Simulation summary

| crystal | symmetry | system | experiment | theory | remark | result |
|---|---|---|---|---|---|---|
| FeIr₂Ga₃ | P4/mmm, no. 123 | - | - | r2SCAN meta-GGA | without LO-TO splitting | highest Γ-point phonon frequency 273 cm^-1 |
| chlorine azide | Cmc2₁, no. 36 | under an applied pressure of 1 GPa | - | TASK | doubtful | hole eff. mass (directional harmonic avg.) 7.027 mₑ |
| Ta₂Ir₅Co | Amm2, no. 38 | - | - | r2SCAN meta-GGA | - | mean atomic volume 14.5 Å3/atom |
| TiCu5 | F-43m | - | - | DFT (PBEsol) | without LO-TO splitting | highest Γ-point phonon frequency 402 cm^-1 |
| Hf₃Zr₃RuBi₂ | P6̄2m, no. 189 | - | - | r2SCAN meta-GGA | - | DOS near E_F (about ±0.2 eV) 0.872 states/eV per atom |
| ZnWN₂ | P6₃mc, no. 186 | - | - | mBEEF | - | DOS near E_F (about ±0.2 eV) 0.029 states/eV per atom |
| Sn4SO7 | R3 | - | - | r2SCAN meta-GGA | - | median optical transition energy E_med 7.048 eV |
| V₃ZnN₂ | P6₃/mmc, no. 194 | - | - | DFT (PBEsol) | - | DOS near E_F (about ±0.4 eV) 0.592 states/eV per atom |
| PbSeS | P4/mbm, no. 127 | - | - | HSE06 hybrid DFT | - | ΔH_f -0.33 eV atom⁻¹ |
| Ni4AgAl3 | P4/mmm | - | - | PET-OMat-S (machine-learned potential) | - | Voigt–Reuss–Hill shear modulus 51.71 GPa; Young's modulus E in the Hill approximation 139.5 GPa; C11 236.9 GPa; C12 81.08 GPa; C13 144.7 GPa; C33 171.7 GPa |
| Ta₄Re | I4/m, no. 87 | - | - | r2SCAN meta-GGA | - | theoretical electronic band gap 0.00 eV |
| BaMgAg₂V₂O₈ | P3̄, no. 147 | - | - | PET-OMat-S (machine-learned potential) | - | mean atomic volume 14.2 Å3/atom |
| C₈H₁₄O₆Te₂ | P1̄, no. 2 | - | - | r2SCAN+D3(BJ) | - | electron effective mass m* 1.76 mₑ |
| Hf₃NbCN₂ | Imm2, no. 44 | +1% axial strain along [001] at fixed cross-section | - | SOGGA11 | - | DOS near E_F (about ±0.2 eV) 0.416 states/eV per atom; strain energy per atom 1.473 meV per atom; tension-positive uniaxial stress 4.112 GPa |
| Sn₂BO₃Br | P321, no. 150 | with the lattice vectors of Pb₂BO₃Br | - | DFT (PBEsol) | - | Voigt–Reuss–Hill shear modulus 13.35 GPa; Young's modulus E in the Hill approximation 34.35 GPa; C11 66.16 GPa; C12 35.40 GPa; C13 8.55 GPa |
| Ca2CdAsBi | Cmc21 | - | - | HSE06 hybrid DFT | - | ΔH_f -0.89 eV atom⁻¹ |
| RbVBr₃ | P6₃/mmc, no. 194 | uniaxial strain ∥ [11̄00]: -0.75% | unstrained RbVBr3 (P63/mmc): volume 29.85 Å³/atom (diffraction) | r2SCAN meta-GGA | - | mean atomic volume 30.9 Å3/atom |
| BaSrTiSe₄ | P2₁/m, no. 11 | - | - | HSE06 hybrid DFT | - | theoretical lowest direct bandgap 2.693 eV |
| thallium hexachlorostannate | Fm3̄m, no. 225 | (001) in-plane biaxial strain of +0.75% | unstrained Tl2SnCl6 (Fm-3m): volume 27.53 Å³/atom (diffraction) | PET-OMat-S (machine-learned potential) | - | mean atomic volume 30.2 Å3/atom |
| Pb₄MnSe₂Te₃ | I4mm, no. 107 | - | - | HISS | not the ground state | net magnetic moment μ 0.50 μB per atom |
| CaNbS₃ | Pm3̄m, no. 221 | - | - | r2SCAN+SOC | - | mean atomic volume 22.2 Å3/atom |
| CuCd₂InS₄ | Cm, no. 8 | - | - | r2SCAN meta-GGA | - | median optical transition energy E_med 4.978 eV |
| BaGeSi | P2₁3, no. 198 | - | - | r2SCAN meta-GGA | - | mass per unit volume 4.949 g/cm3; average distance from each atom to its closest neighbor 2.800 angstrom; lattice parameter a 6.836 angstrom; ⟨d_NN⟩ (Ge site, 3-fold coordination) 2.500 angstrom |
| Ba₅Sb₂OTe | P4/mmm, no. 123 | - | - | r2SCAN meta-GGA | - | theoretical lowest direct bandgap 0.872 eV |